First-principles data

formula  space group  case  method  result  experimental value
tantalum phosphide (TaP)  P$\bar{6}$m2, #187  -  optB88-vdW  DOS near E$_F$ (about ±0.2 eV) 0.158 states/eV per atom; Fermi-surface average of v$_F$ 3.546 10⁵ m/s; Voigt–Reuss–Hill shear modulus 124.6 GPa; polycrystalline Young's modulus (Hill) 308.9 GPa; elastic stiffness coefficient c$_{11}$ 288.8 GPa; elastic stiffness coefficient c$_{12}$ 115.6 GPa  -
GdAu  Pm$\bar{3}$m, #221  under 4 GPa pressure  LDA  total magnetic moment per atom 3.52 μB per atom  -
TiVO$_4$  Pnc2, #30  -  PBEsol  largest V–ligand distance in the first coordination shell 2.008 Å  -
ScZrRu$_3$Ni$_3$  P$\bar{4}$m2, #115  under 7.5 GPa pressure  PET-MAD-S 1.6 (machine-learned potential)  mean atomic volume 13.4 Å3/atom  -
quartz (silica)  P3$_2$21, #154  -  r2SCAN  mean atomic volume 12.7 Å3/atom  volume = 12.58 Å³/atom (298 K, diffraction)
HgC$_2$Se$_2$  Pc, #7  -  PET-OMAD-S (machine-learned potential)  formation enthalpy 0.60 eV/atom  -
ordered Na$_{0.5}$Li$_{0.5}$NbO$_3$  R3, #146  under uniaxial strain of -1% in the [0001] direction  PET-OMAD-S+D3(BJ) (machine-learned potential)  energy relative to the unstrained structure 0.582 meV/atom; applied uniaxial stress (σ > 0 for tension) -1.704 GPa  -
ordered Ta$_{0.5}$Nb$_{0.5}$O$_2$  Cmmm, #65  -  PBEsol  mean atomic volume 11.7 Å3/atom  -
TiGeSi$_2$N$_4$O$_2$  P1, #1  under uniaxial strain of -1% in the [010] direction  PET-OMAD-S (machine-learned potential)  energy relative to the unstrained structure 0.564 meV/atom; applied uniaxial stress (σ > 0 for tension) -1.406 GPa  -
Sr$_2$FeOsO$_6$  I4/mmm, #139  -  PBE  a 5.632 Å; unit cell dimension c 7.948 Å; ρ 6.814 g/cm3; average distance from each atom to its closest neighbor 2.136 Å  -
Ga$_3$B$_2$NP$_4$  R3m, #160  under +6.75% shear between [0001] and [11$\bar{2}$0]  HSE06  calculated band gap 0.47 eV  -
TaWSSe$_3$  P3m1, #156  -  PBE+D3(BJ)  a 3.322 Å; unit cell dimension c 12.52 Å; ρ 8.799 g/cm3; average distance from each atom to its closest neighbor 2.520 Å  -
delafossite CuYO$_2$  R$\bar{3}$m, #166  under +2.25% shear between [0001] and [1$\bar{1}$00]  PET-OMAD-S+D3(BJ) (machine-learned potential)  energy relative to the unstrained structure 0.557 meV/atom; τ 0.375 GPa  -
InScO$_3$  P3m1, #156  using the YScO$_3$ cell parameters  PBE  directionally averaged hole effective mass (harmonic mean) 1.189 m_e  -
NiAgCu$_2$  I$\bar{4}$m2, #119  under uniaxial strain of +2.4% in the [110] direction  r2SCAN  calculated band gap 0.00 eV  -
KLaRu$_2$O$_6$  Imm2, #44  -  TPSS  total magnetic moment per atom 0.40 μB per atom  -